compound  symmetry  case  method  result  expt.
RbPbF3  R3c  -  HSE06 hybrid DFT  heat of formation -2.55 eV/atom  -
uranyl fluoride  R3̄m  -  r2SCAN+D4  net spin moment 0.00 μB per atom  -
GaY₂LaO₆  P2₁  -  r2SCAN meta-GGA  ρ_calc 5.57 g cm⁻³; energy relative to the most stable decomposition products 29 meV/atom; crystal binding energy relative to isolated atoms 6.60 eV/atom  -
Sr₂NaIO₆  P2₁/c  -  HSE06 hybrid DFT  calculated band-gap energy 4.74 eV  -
La2MgAl2  P4/mbm  no spin  r2SCAN meta-GGA  ρ_calc 4.18 g cm⁻³; crystal binding energy relative to isolated atoms 3.67 eV/atom; total DOS at the Fermi energy 1.108 per eV per atom  -
IrMnP  F4̄3m  -  r2SCAN meta-GGA  net spin moment 0.00 μB per atom  -
TcRb₂I₆  I4/m  -  r2SCAN+rVV10  bulk modulus B 15 GPa  -
PrIr4B4  P42/n  -  GGA-PBE  rigidity modulus 83 GPa; elastic modulus (E) 223 GPa  -
BeAl2GeO6  Pmn21  -  r2SCAN meta-GGA  heat of formation -2.77 eV/atom  -
UAl₂SrO₆  Pmn2₁  -  r2SCAN meta-GGA  calculated band-gap energy 0.91 eV  -
Cl2·H2O  I-4  -  r2SCAN+D4  heat of formation -0.67 eV/atom  -
OsRh₂O₆  P4₂/mnm  -  r2SCAN meta-GGA  net spin moment 0.00 μB per atom  -
PtS₂Br₆  P1̄  -  r2SCAN+rVV10  heat of formation -0.19 eV/atom  -
ReWB₂  I4₁md  -  r2SCAN meta-GGA  calculated band-gap energy 0.00 eV  -
rubidium hexafluorocobaltate(III)  C2/m  -  r2SCAN+U  ρ_calc 3.86 g cm⁻³; energy relative to the most stable decomposition products 20 meV/atom  -
Sc₅Lu₇O₁₈  Pm  -  HSE06 hybrid DFT  heat of formation -3.65 eV/atom  -
Eu2CoGa7  Amm2  -  GGA-PBE  largest local moment 6.71 Bohr magnetons; saturation magnetisation μ_0M_s 0.01 T; absolute value of the spin polarization at EF 6 %; lowest energy among non-FM spin configurations, referenced to FM -10 meV per magnetic atom  -
Zn₃Sr₂BaSi₃  P6̄m2  -  r2SCAN meta-GGA  volume per atom 24.9 Å3/atom  -
lead carbonate  R3m  gap: HSE06, wavelength: 589, thickness: 500  r2SCAN+rVV10  calculated Kane energy EP of the lowest direct interband transition 0.00 eV  -
MnRb₂Cl₅  Cmcm  double counting: following, kelvin: 600  PBEsol+DMFT at 600 K  magnetic-ion contribution to the states at the poorer edge of that gap 47 %  -
Mn₂La₃As₂F₇  P4mm  -  r2SCAN+U  largest local moment 4.26 Bohr magnetons; saturation magnetisation μ_0M_s 0.00 T; lowest energy among non-FM spin configurations, referenced to FM -236.5 meV per magnetic atom  -
CuCo₄Y  P6̄m2  -  r2SCAN meta-GGA  largest local moment 1.78 Bohr magnetons; saturation magnetisation μ_0M_s 0.83 T; absolute value of the spin polarization at EF 65 %; lowest energy among non-FM spin configurations, referenced to FM 59 meV per magnetic atom  -
seifertite (SiO2)  Pbcn  -  r2SCAN0  volume per atom 7.5 Å3/atom  SiO2 (P3221): volume = 12.55 Å³/atom (diffraction)
PdTa₄S₂  I4/mmm  -  r2SCAN+rVV10  ρ_calc 12.98 g cm⁻³; energy relative to the most stable decomposition products 272 meV/atom; crystal binding energy relative to isolated atoms 6.75 eV/atom; total DOS at the Fermi energy 0.96 per eV per atom  -